DFT results

Compound, Space group, System, Functional, Remark, Result, experimental value
RuSrB, "P4/nmm, tetragonal", -, anisotropic Eliashberg theory in r2SCAN, -, "anisotropic Eliashberg Tc with the r2SCAN functional (incl. SOC correction, if any) 0.8 K", -
InZn₂AgTe₄, "I4̄2m, tetragonal", -, "PBEsol, with HSE06's band energies", -, "acoustic-phonon contribution to the hole resistivity, to the nearest 5% 5 %; momentum relaxation time τ_m for holes 60 fs; mobility of holes in the c direction for tetragonal, trigonal or hexagonal symmetry 170 cm²/(V s); mobility of holes along the most favourable axis, computed using full matrix elements 230 cm²/(V s); magnitude of the Seebeck coefficient at a hole concentration of 10¹⁸ cm⁻³ in that model 380 μV/K; hole density-of-states effective mass (HSE06 bands) 0.40 mₑ", -
W₇Ti (3 1 2), "P4/mmm, tetragonal", -, r2SCAN+rVV10, -, work function Φ 4.3 eV, -
bismuth oxyselenide (Bi₂O₂Se), "I4/mmm, tetragonal", (0 0 1) facet, r²SCAN, may be polar, surface energy per unit area 1.5 J m-2, -
ordered AgIn₀.₅Al₀.₅SeS (0 0 1), "C2, monoclinic", -, r²SCAN, -, surface energy per unit area 0.4 J m-2, -
manganese orthotellurate (Mn₃TeO₆), "R3̄, rhombohedral", -, r2SCANh, -, calculated minimum direct band gap 2.27 eV; calculated electronic band gap E_g with SOC included 2.28 eV; crystallographic density D_x 5.38 g/cc; decomposition energy ΔE_d (compound minus competing phases) 43 meV per atom, "optical gap = 2.6 eV (from a plot for an indirect gap, at room temperature, by diffuse reflectance, on a powder), density = 5.31 g/cm³ (Mg3TeO6 type, X-ray density)"
Sn₃Ba₂O₈, "C2/m, monoclinic", -, PBE0, without LO-TO splitting, highest phonon wavenumber at q = 0 (without LO–TO splitting) 630 cm-1, -
chalcopyrite CuAlS2, I-42d, -, r²SCAN, -, shear modulus 38 GPa; Young's modulus 100 GPa, -
WZr₂Si₂, "P4/mbm, tetragonal", -, r²SCAN, -, total magnetic moment per atom 0.0 μB per atom, -
Cu2CdGeTe3S, Cm, -, HSE, -, calculated band-gap energy 0.8 eV, -
Sc₃YO₆, "Ia3̄, cubic", -, "an independent-particle absorption spectrum (r2SCAN, shifted to HSE06's gap)", -, Abbe number V_d 41.1; static birefringence Δn (IPA) 0.000; spread in the absorption edge across light polarizations 0.00 eV; zero-frequency IPA refractive index n(0) 1.96; independent-particle electronic dielectric constant 3.83; photovoltaic efficiency limit for an absorber thickness of 50 nm 0.0 %, -
CuBiTe₂, "Pnma, orthorhombic", -, r2SCAN+rVV10, -, crystallographic density D_x 7.38 g/cc; decomposition energy ΔE_d (compound minus competing phases) 50 meV per atom; cohesive energy (E_coh) 3.06 eV per atom, -